Calculated properties

Within HSE06@PBE, orthorhombic SiO2 (silicon dioxide) (Ima2) is found to have a calculated smallest direct gap of 7.693 eV. As measured, SiO2 (P42/mnm) has an optical gap of 8.75 eV (single crystal, 290 K, optical absorption threshold).
monoclinic ZrTi3Si4 (Pm) (+3.6% biaxial strain in the (001) plane, other dimensions held) was studied in DFT-LDA, where its density of states within about 0.2 eV of the Fermi level equals 0.338 states/eV per atom.
orthorhombic LaYAl2O6 (Imm2) was studied in r2SCAN meta-GGA, where its shear modulus (Hill average) equals 122.7 GPa, its Young's modulus (Hill average) equals 306.6 GPa, its Poisson's ratio (Hill average) equals 0.249, its longitudinal speed of sound in a polycrystal equals 7.861 km/s and its transverse speed of sound in a polycrystal equals 4.545 km/s.
Within GGA-PBEsol, Al6P5As (C222) is found to have a volume of 20.9 Å³/atom.
Within MACE-MPA-0 (machine-learned potential), trigonal Ni3Ag2Cu3In4 (P3m1) is found to have a lowest optical phonon at the zone centre (negative if imaginary) of 13.88 cm⁻¹.
rhombohedral MoW3S8 (R3m) (-0.75% biaxial strain in the (0001) plane) was studied in PBE+D3(BJ) (remark: without LO-TO splitting), where its highest zone-center phonon equals 447 cm-1.
tetragonal Ba2HfPbO6 (P4/mmm) was studied in HSEsol, where its calculated band gap equals 1.19 eV.
Pb2Bi2Se5 (P-3m1) was studied in GFN1-xTB (tight binding), where its volume equals 25.9 Å³/atom.
Within PBEsol+D3(BJ), trigonal Ga5AlSb6 (P3m1) (+1.5% biaxial strain in the (11-20) plane) is found to have a calculated band gap of 0.00 eV.
Within r2SCAN meta-GGA, orthorhombic WMo3 (Cmmm) (-4.5% uniaxial strain along [010], other dimensions held) is found to have a lowest optical phonon at the zone centre (negative if imaginary) of 102.5 cm⁻¹.
A sheet of MgB2H8 was studied in DFT-LDA, where its ionization potential equals 8.50 eV.
trigonal In4Te2SeS (P3m1) was studied in optB86b-vdW, where its formation energy equals -0.38 eV/atom.
A 2D sheet of ZnHgBr4 was studied in GGA-PBEsol, where its calculated smallest direct gap equals 2.073 eV.
Pb2NbSnO6 (P4/mmm) was studied in GGA-PBE, where its volume equals 14.1 Å³/atom.
AgO4I (I-42m) was studied in PBE+D3(BJ) (remark: doubtful), where its shear modulus (Hill average) equals 8.73 GPa, its Young's modulus (Hill average) equals 24.12 GPa, its elastic constant C11 equals 49.91 GPa, its elastic constant C12 equals 44.61 GPa, its elastic constant C13 equals 23.39 GPa and its elastic constant C33 equals 37.93 GPa.
Mg2InAl3O8 (R-3m) (-4.5% biaxial strain in the (10-10) plane) was studied in GGA-PBEsol, where its volume equals 9.8 Å³/atom.
Within MACE-MPA-0 (machine-learned potential), orthorhombic CdZnHf4O10 (Amm2) is found to have a bulk modulus of 135 GPa.
cubic CaCdCo4O8 (F-43m) was studied in CHGNet 0.3.0 (machine-learned potential) (remark: without LO-TO splitting), where its highest zone-center phonon equals 605 cm-1.
Within DFT-LDA, hexagonal ZrTaAlC (P-6m2) is found to have a volume of 15.1 Å³/atom.
Within GGA-PBEsol, hexagonal ZrWC2 (P-6m2) (+2% biaxial strain in the (0001) plane) is found to have a lattice constant a of 3.095 Å, a lattice constant c of 5.742 Å, a density of 10.43 g/cm³, a mean distance to the nearest neighbour of 2.252 Å, a shortest distance from Zr to its first shell of neighbours of 2.381 Å and a longest distance from Zr to its first shell of neighbours of 2.381 Å.
SmCo2Al3 (P6/mmm) (+1.5% biaxial strain in the (0001) plane) was studied in GGA-PBEsol, where its strain normal to the (0001) plane equals -1.400 %.
monoclinic Ge3Si13 (Cm) (+0.8% biaxial strain in the (001) plane) was studied in GGA-PBEsol, where its calculated band gap equals 0.38 eV.
CsCl-type LaZn (Pm-3m) (-1% biaxial strain in the (111) plane) was studied in GGA-PBEsol, where its density of states within about 0.2 eV of the Fermi level equals 1.051 states/eV per atom and its mean Fermi velocity equals 4.115 10⁵ m/s.
hexagonal TaNbC2 (P-6m2) (+1.2% biaxial strain in the (10-10) plane) was studied in GGA-PBE, where its volume equals 11.7 Å³/atom.